First-principles data

- K3H2F (Immm): SG4 hole conductivity effective mass (directional harmonic mean) 1.681 mₑ, GH 12.52 GPa, isotropic Young's modulus in the Voigt–Reuss–Hill (VRH) scheme 30.53 GPa, VRH Poisson's ratio 0.220, vL (polycrystal) 4.379 km s⁻¹
- LiO₂Cl (#63), at a pressure of 3 GPa: DFT (LDA) atomic volume 11.4 A^3/atom; vs observed: LiO2Cl (P42/ncm) at ambient pressure: volume 14.35 Å³/atom (293 K, diffraction)
- Zr3IrAu2Zn3 (P-62m), on the lattice of Zr3IrNi2Zn3: DFT-r2SCAN average nearest-neighbor distance 2.604 Å, mean bond length between the Au site and its 9 nearest neighbours 2.702 Å
- Pt₂Ga₂Al (#164): DFT-PBEsol product of resistivity and electron mean free path in the ab plane 14.39 10⁻¹⁶ Ω m², product of resistivity and electron mean free path along the c direction 22.50 10⁻¹⁶ Ω m², VRH Poisson's ratio 0.342, vL (polycrystal) 4.479 km s⁻¹, speed of sound (shear waves, polycrystal) 2.193 km s⁻¹, Debye temperature from elastic constants 290.6 K
- TaNb₂Cu₆In₃ (#65): optB88-vdW (remark: doubtful: it includes the strain energy of another functional's geometry) E_form 0.12 eV per atom
- wurtzite cadmium sulphide, +3% (0001) biaxial strain: M06 calculated band-gap energy 2.50 eV; vs observed: unstrained CdS (wurtzite, P63mc): band gap 2.42 eV (at Γ)
- Al₄BP₅ (#160): PET-MAD-S 1.6 (machine-learned potential) atomic volume 18.8 A^3/atom
- Mg2Sn2P3As (C2), +2.25% biaxial strain in the (001) plane: DFT-PBEsol (remark: without LO-TO splitting) highest phonon wavenumber at q = 0 (without LO–TO splitting) 342 cm^-1
- Fe₃As₂ (#164): DFT (LDA) magnetization M 0.12 μ_B/atom
- AgAlP2Se5S (P1): r2SCAN+D3(BJ) atomic volume 22.9 A^3/atom
- ZnHg₅Se₄Te₂ (#156): PBEsol+D3 frequency of the lowest Γ-point optical mode (negative values denote imaginary frequencies) 13.78 cm^-1
- In₄AlN₅ (#160), uniaxial strain ε = -3% along [11̄00]: DFT-PBEsol atomic volume 14.3 A^3/atom
- Sr2MnO3 (Immm): DFT-HSE06 atomic volume 14.8 A^3/atom
- CuInSSe (#24), uniaxial strain ε = -1.5% along [001]: DFT-PBEsol frequency of the lowest Γ-point optical mode (negative values denote imaginary frequencies) 60.65 cm^-1
- scandium(III) telluride (#11): DD-r2SCANH calculated band-gap energy 1.03 eV
- RbLiO2 (P63/mmc): DFT (LDA) CBM effective mass 0.43 mₑ
- TiIr2Au (P4/mmm): WC E_form -0.45 eV per atom
- Rb2Cs2Zn4As3P (Cm): DFT-r2SCAN hole conductivity effective mass (directional harmonic mean) 0.154 mₑ, highest Γ-point phonon frequency of the simulation cell 305.7 cm^-1, alloy formation enthalpy from the P3̄m1 parent compounds RbCsZn₂P₂ and RbCsZn₂As₂ 2.706 meV atom⁻¹
- Sc₃InY₂N₆ (#47): PET-MAD-S 1.6 (machine-learned potential) (remark: without LO-TO splitting) highest phonon wavenumber at q = 0 (without LO–TO splitting) 626 cm^-1
- Fe₂Ni₃Cu (#123): DFT-PBEsol elastic modulus C13 167.3 GPa, elastic modulus C33 294.4 GPa, elastic modulus C44 135.4 GPa, max. atomic spin moment ms 2.546 μB, VRH Poisson's ratio 0.302, vL (polycrystal) 6.002 km s⁻¹
- BeMg2ZnSeTe3 (Amm2): vdW-DF3-opt1 CBM effective mass 0.16 mₑ
- Cu₄Ag₄Ge (#139): DFT-PBEsol density of states N(E) averaged over approximately EF ± 0.4 eV 0.290 states/eV per atom, GH 29.33 GPa, isotropic Young's modulus in the Voigt–Reuss–Hill (VRH) scheme 81.77 GPa, elastic modulus C11 181.2 GPa, elastic modulus C12 85.41 GPa, elastic modulus C13 118.7 GPa
- Hf₃ZrCN₂ (#107), with the lattice vectors of Hf₃NbCN₂: DFT-PBEsol electron-phonon resistivity at 300 K 29.4 μΩ·cm
- LaSrMg₄ (#216): MACE-MPA-0 (machine-learned potential) B0 28 GPa
- ScCu₅S (#123): DFT-PBEsol E_form -0.02 eV per atom
- LaHgO₆I (#149): r2SCAN+D3(BJ) CBM effective mass 0.53 mₑ
- 3R-MoTe2 (R3m), +1.5% biaxial strain in the (0001) plane: r2SCAN+rVV10 a-axis lattice constant 3.604 Å, c-axis length 21.13 Å, ρ 7.360 g/cm3, average nearest-neighbor distance 2.735 Å, minimum distance from Mo to its nearest neighbors 2.734 Å, longest Mo bond length in the first coordination shell 2.736 Å; vs observed: unstrained MoTe2 (hexagonal, P63/mmc): density 7.78 g/cm³ (powder, theoretical density from lattice constants)
- TaMoRu3Rh3 (P-6m2): DFT-PBEsol elastic modulus C33 588.7 GPa, elastic modulus C44 150.4 GPa, VRH Poisson's ratio 0.276, vL (polycrystal) 6.314 km s⁻¹, speed of sound (shear waves, polycrystal) 3.513 km s⁻¹, Debye temperature from elastic constants 483.2 K
- Ba₄Mg₄CuAg₃ (#107): r2SCAN+SOC calculated band-gap energy 0.00 eV
- BeCd4S5 (I-4), at 0.5 GPa: DFT-PBEsol atomic volume 21.9 A^3/atom
- Pb3ZnSTe2Se (Pm): DFT-HSE06 atomic volume 31.4 A^3/atom
- TaAlF₆ (#225): DFT-HSE06 ρ 2.781 g/cm3, average nearest-neighbor distance 2.002 Å, a-axis lattice constant 9.161 Å